First-principles data

BLYP predicts that ZnCuPtSr (space group R3m, No. 160) has a formation energy from the elements of -0.66 eV atom⁻¹.
CAM-B3LYP predicts that ordered RbCd0.5Zn0.5F3 (space group Fm-3m, No. 225) has a mean atomic volume of 15.6 Å³ per atom.
MACE-MPA-0 (machine-learned potential) gives ordered Ga0.5In0.5As0.25Sb0.75 (space group R3m, No. 160) a Voigt–Reuss–Hill shear modulus of 20.52 GPa, a Hill-averaged Young's modulus of 53.43 GPa, a c11 of 77.98 GPa, a c12 of 31.61 GPa, a c13 of 25.14 GPa and a c33 of 84.36 GPa.
In the lab, TaN (P-62m) at ambient pressure shows a volume of 11.34 Å³/atom (diffraction). optB86b-vdW predicts that ε-tantalum(III) nitride (space group P-62m, No. 189) (at 8 GPa) has a mean atomic volume of 11.2 Å³ per atom.
optB88-vdW gives IrNbTaV (space group F-43m, No. 216) a lowest optical phonon frequency at Γ (imaginary shown as negative) of 143.9 cm-1.
GGA-PBEsol gives Ti6GaO (space group R-3) an electrical resistivity at 300 K of 95.0 uOhm cm.
HSE predicts that ordered BeS0.5Se0.5 (space group P-4m2, No. 115) (+0.8% uniaxial strain along [110]) has a theoretical Eg^dir of 3.624 eV.
HSE predicts that Nb2MgB6 (space group P6/mmm, No. 191) has a theoretical bandgap of 0.00 eV.
LDA (VWN) gives InHf3N (space group Pm-3m, No. 221) (on the lattice of Ti3InN) a theoretical bandgap of 0.00 eV.
DFT-LDA predicts that Rh4TiZn3 (space group P4/mmm, No. 123) has a density of states within about 0.2 eV of the Fermi energy of 0.370 states/eV per atom.
HSE gives CoCr2 (space group Fd-3m, No. 227) a lowest optical phonon frequency at Γ (imaginary shown as negative) of -286.1 cm-1.
r²SCAN predicts that GaCd2PN4 (space group Pmn21, No. 31) has a lowest optical phonon frequency at Γ (imaginary shown as negative) of 77.05 cm-1.
r²SCAN gives ilmenite IrMnO3 (remark: not the ground state) a density of states within about 0.2 eV of the Fermi energy of 0.784 states/eV per atom and a maximum spin magnetic moment on a single atom of 3.872 Bohr magnetons.
OFR2 gives CrRb2Br4 (space group I4/mmm, No. 139) (on the lattice of Rb2CrCl4) a net spin moment of 0.57 μ_B/atom.
HSE gives ordered CuGe2Sb2.5As0.5 (space group Cm, No. 8) a density of states within about 0.4 eV of the Fermi energy of 0.075 states/eV per atom and a mixing energy relative to CuGe2As3 and CuGe2Sb3 in the Imm2 structure of -1.693 meV atom⁻¹.
r²SCAN gives VTi2SiC4 (space group P3m1) (-1% uniaxial strain along [11-20]) a density of states within about 0.2 eV of the Fermi energy of 0.321 states/eV per atom, an energy relative to the unstrained structure of 0.910 meV atom⁻¹ and an axial stress under uniaxial loading (tensile positive) of -2.484 GPa.
PET-OMAD-S (machine-learned potential) predicts that AuPdCuMg (space group Pmmm, No. 47) has a lowest optical phonon frequency at Γ (imaginary shown as negative) of 116.2 cm-1.
r²SCAN gives Ni3RuLu2 (space group R-3m, No. 166) (-3.6% biaxial strain in the (10-10) plane) a lowest optical phonon frequency at Γ (imaginary shown as negative) of 103.9 cm-1.
r2SCAN+rVV10 gives Ga2CoSe4 (space group I-42m, No. 121) (-1.5% biaxial strain in the (001) plane) a maximum spin magnetic moment on a single atom of 2.366 Bohr magnetons, an energy relative to the unstrained structure of 2.893 meV atom⁻¹ and an average in-plane stress (σxx + σyy)/2 (tensile > 0) of -1.356 GPa.
DFT-LDA gives Cs2AlH5 (space group P4/mmm) a mean atomic volume of 17.9 Å³ per atom.
DFT-LDA predicts that Hg2SnMgS4 (space group Cm, No. 8) has a density of states within about 0.2 eV of the Fermi energy of 0.062 states/eV per atom.
EAM (force field) predicts that Cu5Ag (space group Pmmm, No. 47) has a bulk elastic modulus of 119 GPa.
PET-OMat-S (machine-learned potential) gives GaAgZr (space group Amm2, No. 38) a Voigt–Reuss–Hill shear modulus of 45.74 GPa, a Hill-averaged Young's modulus of 119.8 GPa, an ω_max(Γ) of the simulation cell of 208.7 cm-1, a ν_VRH of 0.310, a polycrystalline longitudinal sound velocity of 4.549 km/s and a polycrystalline shear wave velocity of 2.388 km/s.
GGA-PBEsol predicts that Pd2Mo (space group I4/mmm, No. 139) has a mean atomic volume of 14.8 Å³ per atom.
HSE gives SnCd2Mg (space group P4/mmm, No. 123) (remark: doubtful) a mean magnitude of the group velocity on the Fermi surface of 12.01 10⁵ m/s.
PET-MAD-S 1.6 (machine-learned potential) gives CuSrGe (space group P63/mmc, No. 194) (-0.8% biaxial strain in the (11-20) plane) a lowest optical phonon frequency at Γ (imaginary shown as negative) of 73.17 cm-1.
HSE gives Pb3Mg2S3Se2 (space group R-3m, No. 166) (-1% biaxial strain in the (10-10) plane) a lowest optical phonon frequency at Γ (imaginary shown as negative) of 34.55 cm-1.
r²SCAN predicts that AgNi2Ta (space group P4/mmm, No. 123) has a theoretical density of 11.92 g/cm³, a mean nearest-neighbor separation of 2.605 Å, a cell parameter a of 3.075 Å, a c lattice constant of 5.985 Å and an average distance from the Ta site to its 12 nearest neighbors of 2.723 Å.
GGA-PBEsol predicts that VZrAs2 (space group P63mc, No. 186) (remark: not the ground state) has a lowest optical phonon frequency at Γ (imaginary shown as negative) of 103.2 cm-1.
r²SCAN predicts that AgAuSc (space group I4mm, No. 107) has a formation energy from the elements of -0.63 eV atom⁻¹.
r²SCAN gives Cd2Lu (space group P6/mmm, No. 191) a mean atomic volume of 23.1 Å³ per atom.
r²SCAN predicts that Ti2N2S (space group I4/mmm, No. 139) has a mean atomic volume of 16.6 Å³ per atom.